Simulation summary

Formula, Space group, Case, Method, Remark, Result, expt.
FeNi₃, "R3̄m, #166", [112̄0] axis strained uniaxially by +2%, MACE-MPA-0 (machine-learned potential), -, "energy relative to the unstrained cell 2.797 meV/atom; uniaxial stress, positive in tension 3.821 GPa", -
AgIn, "P6̄m2, #187", [112̄0] axis strained uniaxially by +0.75%, DFT (PBE), -, "density of states within about 0.2 eV of the Fermi level 0.314 states/eV per atom; mean Fermi velocity 11.03 10⁵ m/s; energy relative to the unstrained cell 0.145 meV/atom; uniaxial stress, positive in tension 0.324 GPa", -
CoCu, "P3m1, #156", biaxially strained by +1.5% in the (0001) plane, r2SCAN meta-GGA, -, density of states within about 0.2 eV of the Fermi level 0.556 states/eV per atom; spin polarisation near the Fermi level -50.86 %; largest spin moment on one atom 1.939 μB, -
ZrMoN2, P-6m2, -, DFT (PBE), -, volume 11.3 Å³ per atom, -
HfSe₈Zr₃, "P4/mmm, #123", -, MACE-MPA-0 (machine-learned potential), -, volume 23.7 Å³ per atom, -
GaInO₃, "R3c, #161", -, PW91, -, calculated band gap 1.81 eV, "GaInO3 (β-Ga2O3 type, C2/m): band gap 3.3 eV (approximate)"
Au₂CuInSn, "P3m1, #156", "ε_biax = -4.5% in the (112̄0) plane, all other strains zero", DFT (PBE), -, calculated band gap 0.00 eV, -
CuPt-ordered AlAs₂Ga, "R3m, #160", -, DFT (PBEsol), -, calculated smallest direct gap 0.601 eV, -
N₃RuTa₂, "P6̄, #174", -, DFT (PBEsol), -, density of states within about 0.2 eV of the Fermi level 0.634 states/eV per atom, -
MoS₆Sn₂, "C2/m, #12", [100] axis strained uniaxially by -1%, rev-vdW-DF2, -, longest distance from Sn to its first shell of neighbours 2.616 Å; mean transverse strain 0.341 %, -
rock-salt TiC, Fm-3m, +3% biaxial strain in the (111) plane, DFT (PBE), doubtful, mean Fermi velocity 5.228 10⁵ m/s, -
TiW₄, "C2/m, #12", [010] axis strained uniaxially by -2.25%, PET-OMat-S (machine-learned potential), -, volume 16.0 Å³ per atom, -
AsBrCdHg, "R3m, #160", -, DFT (PBEsol), -, formation energy -0.22 eV per atom, -
thortveitite (Sc2Si2O7), C2/m, +2% biaxial strain in the (001) plane, DFT (PBEsol), -, volume 11.7 Å³ per atom, unstrained Sc2Si2O7 (C2/m): volume 11.47 Å³/atom (diffraction)
InLiO₂, "I4₁/amd, #141", 5 GPa, rSCAN, -, electron effective mass 0.33 electron masses, -
hcp Sn, -, -, DFT (PBEsol), without LO-TO splitting, highest zone-center phonon 108 cm⁻¹, "Sn (beta-Sn, body-centred tetragonal, I41/amd): highest zone-centre phonon 125.1 cm⁻¹ (300 K, Raman scattering)"
C₂MoSi, "P3m1, #156", biaxially strained by +2.4% in the (101̄0) plane, PET-OMat-S (machine-learned potential), -, "energy relative to the unstrained cell 15.27 meV/atom; mean in-plane stress, positive in tension 8.972 GPa", -
O₈Ru₃W, "R3̄, #148", biaxially strained by +2.4% in the (0001) plane, DFT-LDA, -, calculated band gap 0.00 eV, -
BaIK₃Se₂, "P4/mmm, #123", -, rev-vdW-DF2, -, calculated band gap 0.59 eV, -
AlGaO₆Sc₂, "P6̄m2, #187", 16 GPa, DFT (PBE), -, hole mass (harmonic mean over directions) 1.074 m_e, -
SrMnSbF, P4/nmm, -, DFT (PBEsol), -, magnetic moment 0.00 μB per atom, -
CrPS₄, "C2/m, #12", ferromagnetic order, HSE06 hybrid DFT, -, largest spin moment on one atom 2.817 μB, "CrPS4 (C2/m): ordered moment 2.8 μB (for Cr, give or take 0.1, at 3 K, by neutron diffraction, on a powder)"
GaN₆Sc₄Y, "P4mm, #99", 3 GPa, LAK, -, calculated smallest direct gap 0.570 eV, -
Al₂Cu, "C2/m, #12", biaxially strained by -0.5% in the (001) plane, EAM (force field), -, "energy relative to the unstrained cell 0.739 meV/atom; mean in-plane stress, positive in tension -1.758 GPa", -